Computed values

(110)-oriented zincblende gallium monoarsenide surface, d_slab = 8.0 Å
functional: hybrid DFT (HSE06)
computed lowest direct band-gap energy E_dir: 2.045 eV
expt.: bulk GaAs (cubic, F-43m): band gap 1.42 eV (direct)

GaAlS3 (space group C2/m, No. 12)
functional: PBEsol+D3
computed lowest direct band-gap energy E_dir: 0.766 eV

(001)-oriented B1 aluminium nitride surface, d_slab = 4.0 Å
functional: PBE0@PBE
computed lowest direct band-gap energy E_dir: 4.878 eV
expt.: AlN (F-43m): smallest direct gap 5.93 eV (film, spectroscopic ellipsometry)

ZrTiO4 (space group I-4m2), (100) surface, 5.9 Å film
functional: hybrid DFT (HSE06)
computed lowest direct band-gap energy E_dir: 4.383 eV
expt.: bulk ZrTiO4 (alloy, Pbcn): band gap 3.65 eV (diffuse reflectance at room temperature)

SnSi2 (space group I-4m2)
functional: PBE0@PBE
computed lowest direct band-gap energy E_dir: 1.414 eV

SnSb2Te4 (space group R-3m, No. 166), 2D sheet, 1L
functional: LDA (VWN)
computed lowest direct band-gap energy E_dir: 0.808 eV

(001)-oriented scheelite-type zirconium orthogermanate surface, d_slab = 10.5 Å
functional: DFT (PBEsol)
computed lowest direct band-gap energy E_dir: 3.840 eV

(010)-oriented titanium orthosilicate surface (space group Pmn21, No. 31), d_slab = 9.0 Å
functional: HSEsol
computed lowest direct band-gap energy E_dir: 4.757 eV

(10-10)-oriented CsTlI2 surface (space group P-3m1, No. 164), d_slab = 18.0 Å
functional: HSE06@PBE
computed lowest direct band-gap energy E_dir: 3.657 eV

(11-20)-oriented InBAsBi surface (space group R3m, No. 160), d_slab = 8.3 Å
functional: WC
computed lowest direct band-gap energy E_dir: 0.531 eV

HfO2 (space group Pca21), (100) surface, 7.8 Å film
functional: DFT (PBE)
computed lowest direct band-gap energy E_dir: 4.105 eV
expt.: bulk HfO2 (monoclinic, P21/c): smallest direct gap 5.61 eV (powder, 300 K, diffuse reflectance)

(100)-oriented B-type scandium sesquioxide surface, d_slab = 10.8 Å
functional: DFT (PBE)
computed lowest direct band-gap energy E_dir: 3.504 eV
expt.: bulk Sc2O3 (bixbyite, Ia-3): band gap 6.3 eV

(0001)-oriented alpha-quartz germanium(IV) oxide surface (space group P3221, No. 154), d_slab = 5.8 Å
functional: hybrid DFT (HSE06)
computed lowest direct band-gap energy E_dir: 3.500 eV
expt.: bulk GeO2 (hexagonal, quartz type, P3121): band gap 6.6 eV

BiSb5Te9 (space group Cm, No. 8)
functional: r2SCAN+D4
computed lowest direct band-gap energy E_dir: 0.352 eV

FeTeS (space group Pmn21, No. 31)
functional: PBEsol+U
computed lowest direct band-gap energy E_dir: 0.647 eV

Al4As3F3 (space group Cm, No. 8)
functional: DFT-LDA
computed lowest direct band-gap energy E_dir: 1.651 eV

(11-20)-oriented alpha-lithium aluminium oxide surface (space group R-3m, No. 166), d_slab = 5.6 Å
functional: rSCAN
computed lowest direct band-gap energy E_dir: 4.101 eV

(001)-oriented B1 yttrium(III) nitride surface, d_slab = 12.3 Å
functional: HSE06@PBE
computed lowest direct band-gap energy E_dir: 1.349 eV
expt.: bulk YN (Fm-3m): smallest direct gap 1.45 eV (powder, optical absorption edge)

BiSbN2F2 (space group C2/c, No. 15), 2D sheet, 1L
functional: B3LYP
computed lowest direct band-gap energy E_dir: 3.368 eV

vacancy-ordered double perovskite rubidium hexachlorotitanate(IV) (space group Fm-3m, No. 225), (111) face, d_slab = 5.9 Å
functional: HSEsol
computed lowest direct band-gap energy E_dir: 3.593 eV

MgCdZnO3 (space group P3m1, No. 156)
functional: DFT (PBE)
computed lowest direct band-gap energy E_dir: 0.576 eV

LaTaO4 (space group C2/c), (010) surface, 11.4 Å film
functional: DFT (PBEsol)
computed lowest direct band-gap energy E_dir: 3.896 eV

ordered Sn0.5Ge0.5Se (space group Pmc21, No. 26)
functional: PBE0@PBE
computed lowest direct band-gap energy E_dir: 1.740 eV

(100)-oriented ScAlPAs surface (space group Pmn21, No. 31), d_slab = 8.2 Å
functional: HSEsol
remark: doubtful: the cells may differ in a second way, such as a distortion that only some of them made, so their differences needn't come from the stated change
computed lowest direct band-gap energy E_dir: 1.541 eV